* TiNbMn4 in P63mc: LDA E_form -0.27 eV atom⁻¹
* titanium mononitride: PBEsol (remark: doubtful: it includes the strain energy of another functional's geometry) E_form -1.94 eV atom⁻¹ [lab value: formation enthalpy -336 kJ/mol (NaCl type, 298 K)]
* alpha-cristobalite silicon dioxide: PBE (remark: doubtful: it includes the strain energy of another functional's geometry) E_form -2.80 eV atom⁻¹ [lab value: formation enthalpy -909.5 kJ/mol (α-cristobalite, 298 K)]
* Al3InAs2Sb2 in Fmm2: PET-OMAD-S+D3(BJ) (machine-learned potential) E_form -0.14 eV atom⁻¹
* TiSnSSe3 in Cm: PET-OMat-S (machine-learned potential) (remark: doubtful: it includes the strain energy of another functional's geometry) E_form -0.68 eV atom⁻¹
* TiVW2O10 in Pmm2: PBEsol (remark: doubtful: it includes the strain energy of another functional's geometry) E_form -2.30 eV atom⁻¹
* PdCoO2 delafossite: PBE (remark: doubtful: it includes the strain energy of another functional's geometry) E_form -0.79 eV atom⁻¹
* Sb4S3Te3 in Cm: PBE+D3 (remark: doubtful: it includes the strain energy of another functional's geometry) E_form -0.18 eV atom⁻¹
* Bi2Sb2SeSTe4 in Cm: PET-OMAD-S (machine-learned potential) E_form -0.22 eV atom⁻¹
* corundum-type Ti2O3 in R-3c: PBE E_form -2.96 eV atom⁻¹ [lab value: formation enthalpy -1521 kJ/mol (298 K, Kubaschewski thermochemical tables)]
* K8SnSi3O12 in Pm: LDA E_form -2.41 eV atom⁻¹
* scandium niobate in Pc: PBE E_form -2.99 eV atom⁻¹